{"formula": "Gd2ONH", "sg": "#156", "xc": "DFT-r2SCAN", "maximum atomic magnetic moment μ_max [μ_B]": 6.85, "μ0M [T]": 0.00, "E(lowest non-FM order) − E(FM) [meV per magnetic atom]": -4}
{"formula": "Rb2Cr3S4", "sg": "Cm", "xc": "DFT-r2SCAN", "remark": "the magnetic order is undecided", "maximum atomic magnetic moment μ_max [μ_B]": 3.17, "μ0M [T]": 0.00, "E(lowest non-FM order) − E(FM) [meV per magnetic atom]": -202.3}
{"formula": "Ag3Co2F7", "sg": "P1", "xc": "r²SCAN+U", "maximum atomic magnetic moment μ_max [μ_B]": 2.61, "μ0M [T]": 0.00, "E(lowest non-FM order) − E(FM) [meV per magnetic atom]": -10}
{"formula": "Th2NiN3", "sg": "#71", "xc": "DFT-r2SCAN", "remark": "the magnetic order is undecided", "maximum atomic magnetic moment μ_max [μ_B]": 0.48, "μ0M [T]": 0.00, "absolute DOS spin polarization at EF [%]": 0.0, "E(lowest non-FM order) − E(FM) [meV per magnetic atom]": -1}
{"formula": "EuH2B2O5", "sg": "#8", "xc": "DFT-r2SCAN", "remark": "the magnetic order is undecided", "maximum atomic magnetic moment μ_max [μ_B]": 6.77, "μ0M [T]": 0.82, "E(lowest non-FM order) − E(FM) [meV per magnetic atom]": 0.0}
{"formula": "CuBF6", "sg": "#12", "xc": "DFT-r2SCAN", "maximum atomic magnetic moment μ_max [μ_B]": 1.14, "μ0M [T]": 0.00, "E(lowest non-FM order) − E(FM) [meV per magnetic atom]": -153}
{"formula": "sodium manganese dioxide", "sg": "#88", "xc": "DFT-r2SCAN", "maximum atomic magnetic moment μ_max [μ_B]": 3.24, "μ0M [T]": 0.00, "E(lowest non-FM order) − E(FM) [meV per magnetic atom]": -20, "expt.": "NaMnO2 (C2/m): ordered moment = 2.92 μB (for Mn, neutron powder diffraction)"}
{"formula": "EuGaCl3", "sg": "Cmcm", "xc": "r²SCAN+rVV10", "remark": "the magnetic order is undecided", "maximum atomic magnetic moment μ_max [μ_B]": 6.85, "μ0M [T]": 0.61, "E(lowest non-FM order) − E(FM) [meV per magnetic atom]": 0.0}
{"formula": "Mn3LiO6", "sg": "#31", "xc": "r²SCAN+U", "maximum atomic magnetic moment μ_max [μ_B]": 3.30, "μ0M [T]": 1.18, "E(lowest non-FM order) − E(FM) [meV per magnetic atom]": 2.6}
{"formula": "Ru4LaCa", "sg": "#216", "xc": "DFT-PBE", "maximum atomic magnetic moment μ_max [μ_B]": 0.34, "μ0M [T]": 0.14, "absolute DOS spin polarization at EF [%]": 51, "E(lowest non-FM order) − E(FM) [meV per magnetic atom]": 5}
{"formula": "Mn3Sb2", "sg": "#115", "xc": "r²SCAN+rVV10", "maximum atomic magnetic moment μ_max [μ_B]": 4.35, "μ0M [T]": 0.46, "E(lowest non-FM order) − E(FM) [meV per magnetic atom]": -276.5}
{"formula": "MoRuCoO6", "sg": "#102", "xc": "r²SCAN+rVV10", "maximum atomic magnetic moment μ_max [μ_B]": 0.57, "μ0M [T]": 0.13, "absolute DOS spin polarization at EF [%]": 100, "E(lowest non-FM order) − E(FM) [meV per magnetic atom]": 21.8}
{"formula": "Co4Sb2O7", "sg": "#156", "xc": "r²SCAN+U", "maximum atomic magnetic moment μ_max [μ_B]": 2.52, "μ0M [T]": 0.00, "E(lowest non-FM order) − E(FM) [meV per magnetic atom]": -34.9}
{"formula": "BiYLa", "sg": "#139", "xc": "DFT-r2SCAN", "maximum atomic magnetic moment μ_max [μ_B]": 0.55, "μ0M [T]": 0.21, "absolute DOS spin polarization at EF [%]": 14, "E(lowest non-FM order) − E(FM) [meV per magnetic atom]": 19}
{"formula": "RuMgPu2", "sg": "#139", "xc": "DFT-PBE", "maximum atomic magnetic moment μ_max [μ_B]": 4.95, "μ0M [T]": 0.00, "absolute DOS spin polarization at EF [%]": 0.0, "E(lowest non-FM order) − E(FM) [meV per magnetic atom]": -4}
{"formula": "Sr2Fe2O5", "sg": "Ima2", "xc": "r²SCAN+U", "maximum atomic magnetic moment μ_max [μ_B]": 3.89, "μ0M [T]": 0.00, "E(lowest non-FM order) − E(FM) [meV per magnetic atom]": -238.4, "expt.": "Sr2Fe2O5 (Pnma): ordered moment = 4.5 μB (for Fe, 77 K)"}
{"formula": "AgSnF8", "sg": "C2", "xc": "DFT-r2SCAN", "maximum atomic magnetic moment μ_max [μ_B]": 0.36, "μ0M [T]": 0.00, "E(lowest non-FM order) − E(FM) [meV per magnetic atom]": -28}
{"formula": "MnMoBr6", "sg": "P312", "xc": "r²SCAN+U+rVV10", "maximum atomic magnetic moment μ_max [μ_B]": 4.32, "μ0M [T]": 0.37, "absolute DOS spin polarization at EF [%]": 100, "E(lowest non-FM order) − E(FM) [meV per magnetic atom]": 26}
{"formula": "manganese bromide", "sg": "#2", "xc": "r²SCAN+rVV10", "maximum atomic magnetic moment μ_max [μ_B]": 4.47, "μ0M [T]": 0.00, "E(lowest non-FM order) − E(FM) [meV per magnetic atom]": -28, "expt.": "MnBr2 (trigonal, P-3m1): ordered moment = 5 μB (for Mn, 1.35 K)"}
{"formula": "RbGd2GaS5", "sg": "I4/mcm", "xc": "r²SCAN+rVV10", "maximum atomic magnetic moment μ_max [μ_B]": 6.97, "μ0M [T]": 0.00, "E(lowest non-FM order) − E(FM) [meV per magnetic atom]": -2}
{"formula": "LiCrMo2O8", "sg": "P2", "xc": "r²SCAN+U", "maximum atomic magnetic moment μ_max [μ_B]": 2.39, "μ0M [T]": 0.00, "E(lowest non-FM order) − E(FM) [meV per magnetic atom]": -4, "expt.": "LiCrMo2O8 (P-1): ordered moment = 2.3 μB (for Cr, low-temperature neutron diffraction)"}
{"formula": "RhFeCrGe", "sg": "#119", "xc": "DFT-r2SCAN", "maximum atomic magnetic moment μ_max [μ_B]": 2.90, "μ0M [T]": 0.00, "absolute DOS spin polarization at EF [%]": 0.0, "E(lowest non-FM order) − E(FM) [meV per magnetic atom]": -161, "expt.": "RhFeCrGe (alloy, Fm-3m): saturation moment per atom = 0.725 μB (3 K, saturation magnetisation from M-H curve)"}
{"formula": "MoVF6", "sg": "#148", "xc": "r²SCAN+U", "maximum atomic magnetic moment μ_max [μ_B]": 1.76, "μ0M [T]": 0.55, "E(lowest non-FM order) − E(FM) [meV per magnetic atom]": 2.7}
{"formula": "MnNiAs", "sg": "Pnma", "xc": "DFT-r2SCAN", "maximum atomic magnetic moment μ_max [μ_B]": 3.92, "μ0M [T]": 1.12, "absolute DOS spin polarization at EF [%]": 78, "E(lowest non-FM order) − E(FM) [meV per magnetic atom]": 8.6}